DFT results

Compound; Space group; Theory; Bulk modulus [GPa]; lab value
NiPt3Sn4; P-3m1; PBEsol; 142; -
CoMgO4Sn; Imma; r²SCAN; 156; -
Ge6InSe8; R-3; r2SCAN+rVV10; 29; -
tetragonal TiSnO3; P4mm; r2SCAN+rVV10; 85; TiSnO3 (R-3): bulk modulus 23 GPa (synchrotron powder diffraction in a diamond anvil cell to 19 GPa)
N2NaV; R32; r²SCAN; 79; -
Cu2Pb13Pd11Zr13; P1; r²SCAN; 116; -
Rh; P6_3/mmc; r²SCAN; 283; Rh (Fm-3m): bulk modulus 269 GPa
MgPt; R-3m; r²SCAN; 130; -
O3PdSr; Pbca; r2SCAN+rVV10; 91; -
Al2OTe2; P-3m1; r2SCAN+rVV10; 26; -
Ba3Zr2O7; I4/mmm; r²SCAN; 130; -
HMoO6V; P-1; r2SCAN+D4; 40; -
BaNa2O2; P-3m1; r²SCAN; 63; -
HgBe2Te3; Pmn21; r2SCAN+rVV10; 53; -
Ru2Si2Sm; I4/mmm; LDA; 165; -
LaInAs; P4/nmm; r2SCAN+rVV10; 62; -
FeNiSb6; Pn-3; r²SCAN; 89; -
CVW; Pna2_1; r²SCAN; 307; -
In20Nb7Zr; Cmcm; r²SCAN; 97; -
W8TcSi; Pmma; r²SCAN; 306; -
InMo2O4; P-1; r²SCAN; 50; -
GeO3Tl2; P2_12_12_1; r²SCAN; 13; -
AlO6Y3; Cmc2_1; r²SCAN; 152; -
Be2MgO8P2; P-3c1; r²SCAN; 123; -